First-principles data

Formula; System; Functional; Remark; Lattice thermal conductivity perpendicular to the c axis at room temperature [W/m-K]; c-axis lattice thermal conductivity at room temperature [W/m-K]; observed
rhombohedral lanthanum aluminate; (10-10) in-plane biaxial strain of +2.4%; r²SCAN; doubtful: a label or description may not fit the structure that was computed; 8.617; 8.748; unstrained LaAlO3 (R-3c): thermal conductivity 0.32 W/(cm K) (single crystal, substrate at superconducting YBCO bolometer operating temperature), thermal conductivity 11.5 W/(m K) (295 K, dc heated bar)